Computed values

S3Zr2 in R-3, #148, substitutional hafnium impurity at the zirconium site (site 2 of 3), 1/16 substitution
functional: AM05
density of states within about 0.4 eV of the Fermi level: 0.451 states/eV per atom

S5Se3VW3 in P3m1, #156
functional: PBEsol+DMFT
largest lasting moment of a d shell in the paramagnet: 0.569 μB
largest instantaneous moment of a d shell: 1.863 μB

ordered Cd0.5Hg0.5Te(110) in I-42d, #122, 11.5 Å thick film
functional: DFT (PBEsol)
ionization potential: 5.0 eV

triiron boride (Fe3B) in Pnma, #62, (010) facet, 6.5 Å thick film
functional: DFT (PBEsol)
surface energy: 3.3 J/m2

Fe3GaTa2 in P63/mmc, #194, substitutional mercury impurity at the gallium site, 1/6 substitution
functional: DFT (r2SCAN)
lattice constant a: 4.850 Å
lattice constant c: 8.093 Å
mean distance from the doped site to its 6 nearest neighbours: 2.559 Å
change in volume per atom: 1.333 %

Ti3Pd7 in C2/m, (100) surface, 13.7 Å film
functional: DFT (PBEsol)
remark: doubtful: the average over energy may be far from the value at the Fermi level itself, and can even change the other way
density of states within about 0.2 eV of the Fermi level: 0.787 states/eV per atom

tetragonal STO, substitutional potassium impurity at the titanium site, 1/8 substitution
functional: hybrid DFT (HSE06)
computed widest gap near the Fermi level: 1.866 eV
computed gap between filled and empty levels: 0.102 eV
net spin moment of the cell: 3 μB
largest spin moment on one atom: 0.425 μB
experimental value: SrTiO3 (perovskite, I4/mcm): band gap = 3.25 eV (single crystal, 8 K, time-gated photoluminescence)

AuPd2 in I4/mmm, #139, neutral boron interstitial, palladium-rich, 27 atoms/cell
functional: rev-vdW-DF2
remark: doubtful: it includes the strain energy of another functional's geometry
formation energy: -0.7 eV